Calculated properties

According to DFT-PBE, hcp Pd has a lowest optical phonon at the zone centre (negative if imaginary) of 64.39 cm⁻¹.

At the DFT-PBE level, Li2MgMn3O8 (R-3m) (-0.8% biaxial strain in the (0001) plane) shows a largest spin moment on one atom of 2.784 μB, an energy relative to the unstrained cell of 1.425 meV/atom and a mean in-plane stress, positive in tension of -2.474 GPa. Measurements on unstrained Li2MgMn3O8 (cation-ordered cubic spinel, P4332) find an ordered moment of 3 μB (powder, for Mn, 1.8 K, SQUID magnetisation isotherm up to 7 T).

According to PET-OMat-S (machine-learned potential), cubic PbTiO3 (No. 221) (remark: without LO-TO splitting) has a highest zone-center phonon frequency of 462 cm⁻¹. As measured, PbTiO3 (tetragonal, P4mm) has a highest zone-centre phonon of 794 cm⁻¹ (single crystal, A1(LO3) mode, Raman).

According to DFT-r2SCAN, Sc3InAlN5 (No. 160) (+2% (0001) biaxial strain) has a theoretical band gap of 1.04 eV.

According to r2SCAN+rVV10, CuPt-ordered Ga0.5Al0.5As (No. 160) has a theoretical band gap of 1.30 eV.

At the PET-OMAD-S+D3(BJ) (machine-learned potential) level, Al3PAsSb (No. 156) shows a formation energy of -0.25 eV per atom.

According to DFT-PBEsol, Ba3ZrTi2O9 (P4/mmm) has a volume of 13.3 Å³ per atom.

At the WC level, tetragonal perovskite SrHfO3 (remark: doubtful: it includes the strain energy of another functional's geometry) shows an energy relative to the Pnma structure of 8.04 meV/atom.

At the HSE06@PBE level, a 2D slab of In6TeS5 (remark: doubtful) shows an ionization potential of 6.79 eV.

At the LDA (VWN)+U level, FePb2TaO6 (No. 225) (remark: doubtful) shows a largest spin moment on one atom of 4.242 μB. Measurements on FePb2TaO6 (alloy, R3m) find an ordered moment of 3.08 μB (for Fe, 10 K, neutron powder diffraction).

At the DFT-r2SCAN level, Cd2FeClBr5 (No. 156) shows a net magnetic moment of 0.44 μB per atom.

At the rev-vdW-DF2 level, PbSnI4 (No. 12) shows a formation energy of -0.87 eV per atom.

According to PET-OMat-S (machine-learned potential), K2ClBr (R-3m) (+1.5% biaxial strain in the (0001) plane) has a lowest optical phonon at the zone centre (negative if imaginary) of 75.99 cm⁻¹.

According to MACE-MPA-0 (machine-learned potential), HfCo4Al8 (No. 139) has a lowest optical phonon at the zone centre (negative if imaginary) of 75.10 cm⁻¹.

According to DFT (LDA), a 2D slab of ordered GeSe0.5Te0.5 (both in-plane lattice constants changed by +1.5%) has an ionization potential of 4.50 eV.

According to PET-OMat-S (machine-learned potential), Pt2Ni2SiGe3 (No. 6) (+1.2% axial strain in the [010] direction) has an energy relative to the unstrained cell of 0.377 meV/atom and a uniaxial stress, positive in tension of 0.709 GPa.

At the LAK level, ordered Mg0.75Cd0.25O (No. 221) shows a mean electron effective mass of 0.29 electron masses.

According to rev-vdW-DF2, In3Al3N4Sb2 (No. 156) has a volume of 17.4 Å³ per atom.

At the PBE+D3(BJ) level, InSbSTe2 (No. 160) (remark: without LO-TO splitting) shows a highest zone-center phonon frequency of 213 cm⁻¹.

According to DFT-PBE, Hf2ZrTiO8 (No. 8) (-3% (010) biaxial strain) has a theoretical smallest direct gap of 3.220 eV.

According to DFT-PBE, Li8SiGeO8 (No. 38) has a volume of 9.5 Å³ per atom.

At the PET-OMat-S (machine-learned potential) level, In4BSb5 (No. 8) shows a lowest optical phonon at the zone centre (negative if imaginary) of 33.34 cm⁻¹.

According to DFT-PBEsol, TlAsO4 (No. 82) has a volume of 18.0 Å³ per atom.

At the GW (G0W0 from LDA) level, SnO2 (P42/nmc) shows a theoretical smallest direct gap of 2.121 eV. Experimentally, SnO2 (P42/mnm) has a band gap of 3.5 eV (n-type electrode).

At the MEAM (force field) level, α-Co (No. 194) shows a volume of 11.1 Å³ per atom. When it is measured, the volume is 11.07 Å³/atom (diffraction).

At the DFT-PBE level, In3PAsSb (No. 8) shows an elastic Debye temperature of 231.1 K.

At the HSE06@PBE level, In2GaAlS6 (No. 187) shows a theoretical smallest direct gap of 1.036 eV.

According to MACE-MPA-0 (machine-learned potential), HoB2 (P6/mmm) (+1% biaxial strain in the (0001) plane) has a volume of 11.9 Å³ per atom. Experimentally, unstrained HoB2 (P6/mmm) has a volume of 11.85 Å³/atom (diffraction).

At the DFT-r2SCAN level, SnPI (No. 8) (strained +2.25% in shear between [010] and [001]) shows an energy relative to the unstrained cell of 0.782 meV/atom and a shear stress of 0.346 GPa.

At the DFT-PBE level, a 2D slab of HfVSe4 (uniaxial strain ε_xx = -1%, x ∥ shortest lattice vector) shows a net magnetic moment of 0.20 μB per atom.

At the EAM (force field) level, WPt (No. 51) (-2% (100) biaxial strain) shows a volume of 16.4 Å³ per atom.

At the DFT-HSE06 level, a 2D slab of MoTe2 (both in-plane lattice constants changed by +2.4%) shows a theoretical smallest direct gap of 1.301 eV.